DFT results

According to PET-OMAD-S (machine-learned potential), TiMoC (space group Pmn21, #31) (remark: without LO-TO splitting) has a maximum zone-center phonon frequency (no LO-TO splitting) of 686 cm⁻¹.
According to rVV10, RuO4 (space group I-42m, #121) (at 3 GPa) has an atomic volume of 13.4 Å³ per atom.
According to HSE06, Ga4BAs5 (space group I-4m2, #119) (remark: without LO-TO splitting) has a maximum zone-center phonon frequency (no LO-TO splitting) of 588 cm⁻¹.
At the PBEsol+D4 level, ordered Mg0.75Hg0.25S (space group P-43m, #215) shows a static dielectric constant ε_0 of 8.6.
In experiments on Ga2O3 (R-3c), the refractive index is 2.01 (film, 269 nm, at 633 nm, spectroscopic ellipsometry). In experiments on unstrained Ga2O3 (α, corundum, R-3c), the electronic permittivity is 3.69. According to r2SCAN+D3(BJ)-ATM, α-Ga2O3 (-3.6% biaxial strain in the (10-10) plane, other dimensions held) has a relative permittivity ε_r (electronic contribution, averaged over directions) of 3.838 and a long-wavelength refractive index n_∞ averaged over polarisation directions of 1.959.
At the PET-OMAD-S (machine-learned potential) level, In2Al2N3Sb (space group C2, #5) shows a shear modulus (VRH average) of 56.66 GPa, a polycrystalline Young's modulus (Hill) of 145.4 GPa, a Voigt-Reuss-Hill Poisson ratio ν_VRH of 0.283, a longitudinal wave speed c_L in a polycrystal of 5.713 km/s, a v_t (polycrystal) of 3.141 km/s and a Debye temperature Θ_D from the average sound velocity of 412.2 K.
At the HSE06+D3(BJ) level, SiSbH (space group R3m, #160) (remark: doubtful) shows a directional harmonic mean hole mass ⟨1/m_h*⟩⁻¹ of 0.229 m₀.
At the r²SCAN level, InGa5AlSb7 (space group R3m, #160) (remark: doubtful: the gap is so narrow that the bands may be inverted) shows a directional harmonic mean hole mass ⟨1/m_h*⟩⁻¹ of 0.074 m₀.
At the PBEsol+DMFT level, MnZn2CoSe4 (space group P-42m, #111) shows a maximum long-time d-shell magnetic moment in the paramagnetic phase of 4.673 μB and a maximum equal-time d-shell moment of 4.708 μB.
According to TASK, LiGeNO (space group R3m, #160) (remark: doubtful) has a directional harmonic mean hole mass ⟨1/m_h*⟩⁻¹ of 1.485 m₀.
According to r²SCAN, CaLaPS (space group R3m, #160) has a highest zone-center phonon frequency of the computed cell of 277.4 cm⁻¹.
At the PET-OMat-S (machine-learned potential) level, Sc2Ru2Al (space group Immm, #71) (-0.8% biaxial strain in the (001) plane) shows a lowest optical-branch frequency at the BZ center (negative for an imaginary mode) of 120.3 cm⁻¹.
Experiment gives GeTe (Fm-3m) a volume of 27.16 Å³/atom (diffraction). At the r²SCAN level, cubic GeTe shows an atomic volume of 26.7 Å³ per atom.
At the PBEsol+DMFT level, Ca2Rh2Ag (space group C2/m, #12) shows a maximum long-time d-shell magnetic moment in the paramagnetic phase of 0.165 μB, a maximum equal-time d-shell moment of 1.072 μB and a quasiparticle mass enhancement of 1.266.
At the SevenNet-0 (machine-learned potential) level, In3Al2AsSb4 (space group R3m, #160) (+2% biaxial strain in the (10-10) plane, other dimensions held) shows a lowest optical-branch frequency at the BZ center (negative for an imaginary mode) of 25.70 cm⁻¹.
According to SCAN+rVV10, Hg5ZnSe2Te4 (space group P3m1, #156) has a theoretical VBM–CBM gap of 0.00 eV.
According to DD-PBE0, Na2HgSiS2Se2 (space group Fmm2, #42) has a theoretical VBM–CBM gap of 2.02 eV.
According to HSE06, ZnN6 (space group C2, #5) has a theoretical minimum direct energy gap of 5.308 eV.
According to r²SCAN, MoW2Ru9 (space group P-3m1, #164) has a lowest optical-branch frequency at the BZ center (negative for an imaginary mode) of 95.66 cm⁻¹.
At the LDA (VWN) level, Ti2PdAu (space group Fm-3m) (on the lattice of Sc2PdAu) shows a N(E) within ~0.2 eV of E_F of 1.918 states/eV per atom, an average band velocity magnitude at E_F of 2.344 10⁵ m/s, a spin polarization P close to the Fermi level of 9.62 % and a maximum local spin moment of 0.164 μB.
According to PBEsol, MgZn3Sn4As8 (space group P1, #1) has a bulk modulus of 58 GPa.
At the SevenNet-0 (machine-learned potential) level, BaPd2Pt2Ag (space group Imm2, #44) shows a shear modulus (VRH average) of 27.23 GPa, a polycrystalline Young's modulus (Hill) of 74.89 GPa, a Voigt-Reuss-Hill Poisson ratio ν_VRH of 0.375, a longitudinal wave speed c_L in a polycrystal of 3.403 km/s, a v_t (polycrystal) of 1.520 km/s and a Debye temperature Θ_D from the average sound velocity of 188.3 K.
At the SevenNet-0 (machine-learned potential) level, AlSiS3 (space group P-31m, #162) shows a formation energy per atom of -0.76 eV/atom.
At the AM05 level, SrAg5Zn (space group I-4m2) shows an atomic volume of 19.2 Å³ per atom.